Simulation summary

1. C₅Ti₂WZr₂ [R3m, no. 160], substitutional tantalum on the zirconium site (site 1 of 2), 1 of 8 replaced: OFR2 (remark: doubtful: it includes the strain energy of another functional's geometry) substitutional energy 0.1 eV
2. Co₂CuPt₃ (1 0 1) [P4/mmm, no. 123], slab thickness = 10.4 Å: PBEsol workfunction 4.9 eV
3. AsSb₃Sc₆Se₂ (0 1 0) [C2/m, no. 12], slab thickness = 5.9 Å: r2SCAN specific surface energy 1.0 J/m^2
4. CdCs₂S₂ [Ibam, no. 72], substitutional zinc on the cadmium site, 1 of 6 replaced: r2SCAN+D4 (remark: doubtful: it includes the strain energy of another functional's geometry) substitutional energy -0.2 eV
5. Pt₂RhZn [Cmmm, no. 65], neutral zinc vacancy, 32-atom supercell: r2SCAN near-Fermi-level density of states (DOS, window half-width ≈ 0.4 eV) 0.749 states/eV per atom
6. GeNbSc, thin (001)-oriented layer, slab thickness of about 7 Å, surface indexed in the ordered cell: HSE06 workfunction 2.3 eV
7. Sr4CaS5 [I4/mmm], neutral S vacancy (next to 1 Ca and 5 Sr), 30-atom cell: r2SCAN mean outward relaxation of the nearest neighbours around the defect 0.002 Å, largest displacement magnitude among host-lattice atoms 0.034 Å
8. Al₅As₃Ga₂P₄ [R3m, no. 160], neutral antisite aluminum on the arsenic sublattice (site 1 of 3), 42 atoms per supercell, pure elements as reference: PBEsol (remark: doubtful: it relaxed to a cell whose proportions differ from the given one's by over 8%) ΔEf 3.3 eV
9. La2Ag3CuAl4 [C222], Ba substituting for La, 1 in 6: PBEsol substitutional energy 1.0 eV
10. Ca₂N₂Sr [P-3m1, no. 164], substitutional silicon on the nitrogen site, 1 of 12 replaced: r2SCAN calculated maximum gap around the Fermi energy 1.218 eV, calculated highest occupied to lowest unoccupied eigenvalue gap 0.000 eV
11. Ca₂Ge₂NiRu [P-4m2, no. 115], substitutional iron on the ruthenium site, 1 of 4 replaced: PBEsol+DMFT largest long-lived d-shell local moment in the paramagnetic state 1.469 μB, largest instantaneous d-shell magnetic moment 2.141 μB
12. As₃S₆Sc [P2₁/m, no. 11], substitutional chlorine on the sulfur site (site 2 of 6), 1 of 24 replaced: HSE06+D3(BJ) (remark: doubtful: it includes the strain energy of another functional's geometry) substitutional energy 0.6 eV
13. Ag₂BaInSe₄ (1 0 0) [I-42m, no. 121], slab thickness = 7.2 Å: r2SCAN+D3(BJ)-ATM+SOC near-Fermi-level density of states (DOS, window half-width ≈ 0.2 eV) 0.780 states/eV per atom
14. LaMgPdSi₂ (1 0 0) [I-4m2, no. 119], slab thickness = 12.5 Å: r2SCAN+D3(BJ)-ATM+SOC (remark: doubtful) near-Fermi-level density of states (DOS, window half-width ≈ 0.2 eV) 0.325 states/eV per atom
15. CaCu5-type LaNi₅: PBEsol lattice parameter a 4.913 Å, cell length c 3.921 Å; vs observed: a = 5.012, c = 3.976 Å (diffraction)
16. AgAuSb (1 1 0) [F-43m, no. 216], slab thickness = 18.2 Å: optB86b-vdW (remark: doubtful: it includes the strain energy of another functional's geometry) specific surface energy 0.7 J/m^2
17. FeLa₂NaO₆ [R-3, no. 148], substitutional cobalt on the iron site, 1 of 4 replaced: mBEEF (remark: doubtful: it includes the strain energy of another functional's geometry) substitutional energy 2.0 eV
18. CuNb₆Ni (1 0 0) [I4/mmm, no. 139], slab thickness = 6.9 Å: r2SCAN+rVV10 workfunction 4.5 eV
19. Br₆Cs₂HgPt (1 0 0) [I4/mmm, no. 139], slab thickness = 7.8 Å: HSE12 EA 3.7 eV
20. Al₂AsInN₂ [Cm, no. 8]: r2SCAN lattice parameter a 13.01 Å, unit-cell edge length b 3.511 Å, cell length c 8.527 Å
21. S₅SeZn₆ (10-10) [P31m, no. 157], slab thickness = 11.4 Å: HSE06 calculated Eg (direct) 3.508 eV
22. V4AuCuC2 [P-6m2], (11-20) surface, 7.2 Å film: GAM workfunction 3.9 eV
23. IrRu₃ (0001) [P6₃/mmc, no. 194], slab thickness = 8.6 Å: HSE06 near-Fermi-level density of states (DOS, window half-width ≈ 0.2 eV) 0.743 states/eV per atom
24. In7GaSe8 [R3m], sheet, 1 layer: r2SCAN+D3(BJ) formation energy per atom -0.6 eV/atom